{"compound": "PdPtRhY", "space_group": "#47", "method": "DFT (r2SCAN)", "volume per atom [A^3/atom]": 17}
{"compound": "La4C4SO3", "space_group": "#8", "method": "DFT (r2SCAN)", "volume per atom [A^3/atom]": 19}
{"compound": "Te", "space_group": "#76", "method": "PET-MAD-S 1.6+D3(BJ) (machine-learned potential)", "volume per atom [A^3/atom]": 35, "experiment": "Te (P3121): volume 33.94 Å³/atom (diffraction)"}
{"compound": "Sn3Pt3ScLu2Li3", "space_group": "#44", "method": "PET-OMAD-S (machine-learned potential)", "volume per atom [A^3/atom]": 18}
{"compound": "RbC", "space_group": "Immm", "method": "hybrid DFT (HSE06)", "volume per atom [A^3/atom]": 31}
{"compound": "Ga6N2P3As", "space_group": "#156", "system": "(0001) biaxial strain, ε = +3%", "method": "DFT (LDA)", "volume per atom [A^3/atom]": 18}
{"compound": "PtTa3", "space_group": "#223", "method": "hybrid DFT (HSE06)", "volume per atom [A^3/atom]": 17}
{"compound": "RhCoW2", "space_group": "#25", "method": "DFT (r2SCAN)", "volume per atom [A^3/atom]": 14}
{"compound": "SnCd2SiAs4", "space_group": "#82", "method": "DFT (LDA)", "volume per atom [A^3/atom]": 25}
{"compound": "SnHfCd2O6", "space_group": "#146", "system": "(0001) biaxial strain, ε = -1.5%", "method": "TM", "volume per atom [A^3/atom]": 12}
{"compound": "SrBa2Li3P3", "space_group": "#155", "method": "PET-OMat-S+D3(BJ) (machine-learned potential)", "volume per atom [A^3/atom]": 24}
{"compound": "Sr2CN2F2", "space_group": "#164", "system": "uniaxially strained by -0.5% along [1-100]", "method": "hybrid DFT (HSE06)", "volume per atom [A^3/atom]": 17}